Simulation summary

- MnNi7 [Fm-3m], at 16 GPa: LDA density of states within about 0.2 eV of the Fermi level 1.525 states/eV per atom, spin polarisation near the Fermi level -31.39 %, largest spin moment on one atom 2.590 μB
- Ba3Sc2Cu2O5S2 [I4/mmm]: r²SCAN lattice constant a 4.146 Å, lattice constant c 27.19 Å, density 5.494 g/cm³, mean distance to the nearest neighbour 2.313 Å, shortest distance from Ba to its first shell of neighbours 2.688 Å, longest distance from Ba to its first shell of neighbours 3.076 Å; vs experiment: a = 4.145, c = 27.124 Å (synchrotron powder XRD)
- bixbyite-type dinickel trioxide: LDA theoretical band gap 0.0 eV
- Pt3Zr [I4/mmm]: PBEsol theoretical band gap 0.0 eV
- Ag3AlCoTi3 [C222]: MACE-MPA-0 (machine-learned potential) (remark: doubtful: it relaxed to a cell whose proportions differ from the given one's by over 8%) energy of formation 0.0 eV/atom
- CoRh8 [I4/mmm], P = 8 GPa: PBEsol net moment 0.1 μB/atom
- Ti3TaCo4Si4 [Pmm2]: r²SCAN density of states within about 0.4 eV of the Fermi level 0.767 states/eV per atom
- BaS3Si [C2/m], in the unit cell of BaSiSe3: HSE06 mean electron mass 0.70 m_e
- Ag3HfNaTe4 [P-43m]: PBEsol theoretical smallest direct gap 1.995 eV
- NiRh2Ru7 [P3m1], biaxial ε∥ = -4.5%, (0001) plane: HISS volume 12 Å³/atom
- AuKSe2 [P4/mbm]: PBEsol energy of formation -0.6 eV/atom
- LiRbTe2Zn [I-4m2]: LDA volume 27 Å³/atom
- As2CdCu2Sr [P-3m1]: r²SCAN density of states within about 0.2 eV of the Fermi level 0.103 states/eV per atom
- scheelite-type calcium molybdenum oxide, +6.75% [110]/[001] shear strain: LDA theoretical band gap 3.5 eV; vs experiment: unstrained CaMoO4 (tetragonal scheelite, I41/a): band gap 4.5 eV (single crystal, optical absorption)
- 4BS (O8Pb5S), biaxial ε∥ = +1%, (001) plane: PET-OMAD-S (machine-learned potential) energy relative to the unstrained cell 0.615 meV/atom, mean in-plane stress, positive in tension 0.499 GPa
- AgCsS3 [C2/c], biaxial ε∥ = +1%, (001) plane: GW (G₀W₀@PBEsol) theoretical band gap 2.8 eV